Calculated properties

[GGA-PBEsol] TlCs₄Cl₅ [I4], +1.2% uniaxial strain parallel to [100]: ε_s = 9.4
[GGA-PBEsol] TaScN₂O [Pmc2₁], lattice parameters set to YTaN₂O values: ε_s = 37.7
[GGA-PBEsol] BeMg₃P₂N₆ [P1]: ε_s = 9.9
[r²SCAN] Ca₄PBr₅ [C2/m]: ε_s = 7.3
[GGA-PBEsol] rock-salt NaCl [Fm-3m], +2.4% biaxial strain in the (110) plane, other dimensions held: ε_s = 6.9; vs experiment: unstrained NaCl (NaCl type, Fm-3m): static permittivity = 5.77
[r²SCAN] GaSn₂CuO₄ [C2/m]: ε_s = 19.8
[r²SCAN] ordered Mg₀.₇₅Zn₀.₂₅Se [R3̄m]: ε_s = 29.9
[r²SCAN] MgCdZnSe3 [P1]: ε_s = 8.6
[GGA-PBEsol] Y₂Ge₂O₇ [P2₁/m]: ε_s = 10.8
[r²SCAN] CuAgB2S2Se2 [C2], -1.6% biaxial strain in the (010) plane: ε_s = 9.8
[r²SCAN] Cs2KRbAu2P2 [Pm] (remark: doubtful): ε_s = 14.1
[r²SCAN] GaNaRb₂I₄ [P2/m], under 2 GPa pressure: ε_s = 8.0
[GGA-PBEsol] InLi₂RbCl₆ [R3̄]: ε_s = 6.7
[GGA-PBEsol] Al₆As₅Sb [Pmm2] (remark: doubtful): ε_s = 12.0
[r²SCAN] In₂SrO₄ [Pnma], ε_biax = +1.6% in the (001) plane: ε_s = 14.4; vs experiment: unstrained In2SrO4 (Pnma): static permittivity = 11.2 (polycrystal, infrared reflectivity)
[GGA-PBEsol] GaInB₄N₆ [Cm] (remark: doubtful): ε_s = 11.3